r2SCAN+D3(BJ) run on AuZrCl6 in P-1, ε_biax = -3% in the (010) plane finished: atomic volume = 24.3 Å³ per atom
PET-OMat-S (machine-learned potential) run on K4Na2PSb in P-6m2 finished: atomic volume = 35.0 Å³ per atom
SOGGA run on rocksalt InN in Fm-3m, ε_biax = -0.8% in the (110) plane finished: atomic volume = 12.3 Å³ per atom [expt.: unstrained InN (P63mc): volume = 15.39 Å³/atom (diffraction)]
r2SCAN+rVV10 run on Rh2CaGeP in I4mm finished: atomic volume = 16.7 Å³ per atom
SevenNet-l3i5+D3(BJ) (machine-learned potential) run on SiP in R-3m finished: atomic volume = 20.0 Å³ per atom [expt.: SiP (Cmc21): volume = 20.64 Å³/atom (293 K, diffraction)]
rMS-RPBEl run on Al3InN2As2 in P3m1 finished: atomic volume = 17.8 Å³ per atom
HSE06 run on AlInBeS4 in I-4 finished: atomic volume = 20.9 Å³ per atom
HISS run on ordered In2.5Ga0.5S4 in I-4, P = 2 GPa finished: atomic volume = 22.1 Å³ per atom
PET-MAD-S 1.6 (machine-learned potential) run on BAl2N3 in Cc, +1% biaxial strain in the (100) plane finished: atomic volume = 8.9 Å³ per atom
HSE06+D3(BJ) run on BiSbAlS4Cl in Cm finished: atomic volume = 20.8 Å³ per atom
PBEsol+SOC run on ordered MgSe0.2Te0.8 in I-4m2 finished: atomic volume = 31.8 Å³ per atom
HSE06 run on WTi2C2Si in P-6m2 finished: atomic volume = 11.7 Å³ per atom
mBEEF run on Al3Rh2 in I4/mmm finished: atomic volume = 13.5 Å³ per atom
PBEsol run on wurtzite BeO, P = 6 GPa finished: atomic volume = 6.7 Å³ per atom [expt.: BeO (P63mc) at ambient pressure: volume = 6.90 Å³/atom (diffraction)]
r²SCAN run on Sn2GeSi in Fmm2, -1% biaxial strain in the (100) plane finished: atomic volume = 29.0 Å³ per atom
PBEsol run on CdSrBa2S4 in P2/m finished: atomic volume = 27.2 Å³ per atom